Simulation summary

Formula & Symmetry & System & Method & Remark & Result & measured \\
\hline
Au1 Bi1 Li2 & F$\bar{4}$3m, No. 216 & under 2.5 GPa pressure & PBEsol & - & volume 18 A^3/atom & Au1 Bi1 Li2 (F-43m) at ambient pressure: volume = 18.38 Å³/atom (diffraction) \\
Co1 Fe2 Pt1 & Pmmm, No. 47 & - & PET-OMat-S (machine-learned potential) & - & Hill shear modulus 55.89 GPa; polycrystalline Young's modulus (Hill) 152.4 GPa; VRH Poisson's ratio 0.364; aggregate compressional wave velocity V$_P$ 4.681 km/s; isotropic aggregate V$_S$ 2.166 km/s; θ$_D$ from elastic constants 311.0 K & - \\
Al1 In5 N4 P2 & Cm, No. 8 & - & MACE-MPA-0+D3(BJ) (machine-learned potential) & - & B$_0$ 102 GPa & - \\
Pt1 Te1 & R$\bar{3}$m, No. 166 & biaxially strained by +1% in the (0001) plane & vdW-DF-cx & - & volume 23 A^3/atom & unstrained Pt1 Te1 (R-3m): volume = 22.65 Å³/atom (diffraction) \\
Fe1 Ni3 & R$\bar{3}$m, No. 166 & under 3 GPa pressure & r2SCAN & - & magnetic moment per atom 1.2 μB/atom & Fe1 Ni3 (Cu3Au type, Pm-3m) at ambient pressure: saturation moment per atom = 1.2 μB (0 K, ordered state) \\
GaAl3P2As2 & Pmm2 & - & GW (G0W0 from PBE) & - & computed direct band gap 2.081 eV & - \\
Li2PNbS6 & R3 & - & PBE & - & volume 22 A^3/atom & - \\
Al2 Ni1 Ru1 & P4/mmm, No. 123 & (001) in-plane biaxial strain of -3%, no out-of-plane cell relaxation & PBEsol & without LO-TO splitting & ω$_{max}$(Γ) 405 cm^-1 & - \\
O6 Sn1 Sr2 Ti1 & I4/m, No. 87 & under 6 GPa pressure & HSE06 & - & computed direct band gap 4.775 eV & - \\
Ba2 O6 Pb1 Ti1 & P4/mmm, No. 123 & - & MACE-MPA-0 (machine-learned potential) & - & Hill shear modulus 69.61 GPa; polycrystalline Young's modulus (Hill) 175.7 GPa; c$_{11}$ 218.3 GPa; c$_{12}$ 74.50 GPa; c$_{13}$ 74.48 GPa; c$_{33}$ 225.0 GPa & - \\
In2AlGaO6 & R3 & - & WC & - & computed bandgap energy 2.1 eV & - \\
Ag1 Rb5 Te3 & P$\bar{6}$2m, No. 189 & - & PBEsol & - & lowest zone-center optical phonon frequency (negative if imaginary) 13.05 cm^-1 & - \\